DFT results

| Compound | Space group | System | Method | Remark | Result | measured |
|---|---|---|---|---|---|---|
| C10H8 | P21/c | at 1 GPa | rVV10 | - | theoretical direct band gap 2.938 eV | C10H8 (P21/c) at ambient pressure: band gap 5.0 eV (lower end of the quoted range of measured gaps) |
| orthorhombic Co₂Ni₃Si₁₀ | Immm, #71 | +2.4% (001) biaxial strain | r²SCAN | - | DOS within ~0.4 eV of E_F 0.166 states/eV per atom; mean in-plane stress σ_∥ (positive = tensile) 7.674 GPa | - |
| hexagonal HoCo₃B₂ | P6/mmm, #191 | - | r²SCAN | - | magnetic moment per atom 0.83 μB per atom | saturation moment per atom 1.627 μB (magnetization at 4.2 K up to 7 T) |
| monoclinic Pt₂IrNiSi₄ | Pm, #6 | - | MACE-MPA-0 (machine-learned potential) | without LO-TO splitting | highest-frequency Γ mode without LO–TO splitting 415 1/cm | - |
| Mg2AgO6Br | R3 | - | PBEsol+D3(BJ) | doubtful: it includes the strain energy of another functional's geometry | formation energy per atom -0.96 eV per atom | - |
| tetragonal Fe₂PtPdNi₂ | P4/mmm, #123 | - | PET-OMat-S (machine-learned potential) | - | volume per atom 12.8 Å³/atom | - |
| tetragonal CuGeBi₂ | I-42d, #122 | - | HSE06 | doubtful: it includes the strain energy of another functional's geometry | formation energy per atom 0.25 eV per atom | - |
| cubic V₃Ge | Pm-3n, #223 | lattice fixed to that of V₃Sn | r²SCAN | without LO-TO splitting | highest-frequency Γ mode without LO–TO splitting 218 1/cm | - |